{"compound": "wolframite-type ScTaO4", "space_group": "#13", "system": "+2% uniaxial deformation along [100], cell otherwise fixed", "method": "optB88-vdW", "computed band gap Eg [eV]": 4.02}
{"compound": "D022 TaAl3", "space_group": "#139", "system": "shear strain of +0.75% between the [100] and [001] directions", "method": "rSCAN", "computed band gap Eg [eV]": 0.00, "measured": "unstrained TaAl3 (I4/mmm): band gap = 0 eV (metallic, no gap)"}
{"compound": "Sr2GaPO6", "space_group": "#87", "system": "fixed Sr2GaSbO6 cell", "method": "PBE0", "computed band gap Eg [eV]": 2.46}
{"compound": "15R-ZnS", "space_group": "#160", "system": "-3% strain applied along the [1-100] axis", "method": "DSH", "computed band gap Eg [eV]": 3.96, "measured": "unstrained ZnS (F-43m): band gap = 3.7 eV (295 K, optical transmission)"}
{"compound": "α-PbO2", "space_group": "#60", "system": "-0.5% strain applied along the [100] axis", "method": "HSE06", "computed band gap Eg [eV]": 0.35, "measured": "unstrained PbO2 (β, P42/mnm): optical gap = 1.7 eV"}
{"compound": "BeCd2ZnTe4", "space_group": "#160", "system": "biaxially strained by +3% in the (0001) plane, cell otherwise fixed", "method": "MS0", "computed band gap Eg [eV]": 1.22}
{"compound": "CdZn4S3Te2", "space_group": "#160", "system": "-0.75% equibiaxial strain in (11-20)", "method": "HSE06", "computed band gap Eg [eV]": 1.28}
{"compound": "Mo2Ru2CoIrSi6", "space_group": "#42", "method": "r²SCAN", "computed band gap Eg [eV]": 0.00}
{"compound": "CsRbGeBr4", "space_group": "I4mm", "system": "+1% biaxial strain in the (110) plane", "method": "HSE06", "computed band gap Eg [eV]": 1.71}
{"compound": "GeSi2", "space_group": "#156", "method": "PBEsol+SOC", "computed band gap Eg [eV]": 0.27}
{"compound": "AsSI", "space_group": "#156", "method": "HSE06+D3", "computed band gap Eg [eV]": 2.10}
{"compound": "ScIn2S4Br", "space_group": "C2/m", "system": "on the lattice of ScBi2S4Br", "method": "revTPSS", "computed band gap Eg [eV]": 0.44}
{"compound": "FeCu4S4", "space_group": "#121", "system": "+3% strain applied along the [001] axis", "method": "HISS", "computed band gap Eg [eV]": 0.00}
{"compound": "Y2LuAlS6", "space_group": "R3", "method": "DD-RSH-CAM", "computed band gap Eg [eV]": 3.57}
{"compound": "MgY2ZrN4", "space_group": "#121", "system": "fixed MgIn2ZrN4 cell", "method": "r²SCAN", "computed band gap Eg [eV]": 2.17}
{"compound": "Tl2ZrF6", "space_group": "#164", "system": "pressure: 2.5 GPa", "method": "HSE06", "computed band gap Eg [eV]": 5.92}
{"compound": "zinc blende BP", "space_group": "#216", "system": "+2% uniaxial deformation along [110], cell otherwise fixed", "method": "HSE06", "computed band gap Eg [eV]": 1.81, "measured": "unstrained BP (F-43m): band gap = 2.0 eV (298 K)"}
{"compound": "La2CuBiS5", "space_group": "#46", "method": "PBEsol", "computed band gap Eg [eV]": 1.24}
{"compound": "PtS2", "space_group": "R-3m", "system": "-2.4% biaxial strain in the (0001) plane", "method": "rev-vdW-DF2", "computed band gap Eg [eV]": 0.71, "measured": "unstrained PtS2 (P-3m1): band gap = 0.95 eV"}
{"compound": "Cs2TlInBr4", "space_group": "#10", "method": "HSE06", "computed band gap Eg [eV]": 3.42}
{"compound": "K2InGaH4", "space_group": "#38", "method": "PBEsol0", "computed band gap Eg [eV]": 2.38}
{"compound": "double perovskite Ba2MnWO6", "space_group": "#225", "method": "PBEsol+DMFT", "remark": "not the ground state", "computed band gap Eg [eV]": 2.46}
{"compound": "Al4Ga2SbAs5", "space_group": "#146", "method": "HSE06", "computed band gap Eg [eV]": 1.41}
{"compound": "BaSrZn2O4", "space_group": "#31", "method": "TASK", "computed band gap Eg [eV]": 3.76}
{"compound": "TiAgGa2", "space_group": "#123", "method": "HSE06", "computed band gap Eg [eV]": 0.00}
{"compound": "VMo", "space_group": "Pm-3m", "method": "r²SCAN", "computed band gap Eg [eV]": 0.00}
{"compound": "Cd2AgAlTe4", "space_group": "#121", "system": "fixed Mg2AgAlTe4 cell", "method": "HSE06", "computed band gap Eg [eV]": 1.84}
{"compound": "MnAl2Te4", "space_group": "#121", "system": "shear strain of +1.12% between the [001] and [110] directions", "method": "HISS", "computed band gap Eg [eV]": 2.36}
{"compound": "CuTl3As2Se2", "space_group": "#115", "system": "fixed CuIn3As2Se2 cell", "method": "HSE06", "computed band gap Eg [eV]": 0.00}
{"compound": "AgBC4N4", "space_group": "P-43m", "method": "r²SCAN+D3(BJ)-ATM", "computed band gap Eg [eV]": 4.60}
{"compound": "rock salt ZrC", "system": "-2% strain applied along the [111] axis", "method": "HSE06", "computed band gap Eg [eV]": 0.00}
{"compound": "MgScIrRh", "space_group": "F-43m", "method": "HSE06", "computed band gap Eg [eV]": 0.00}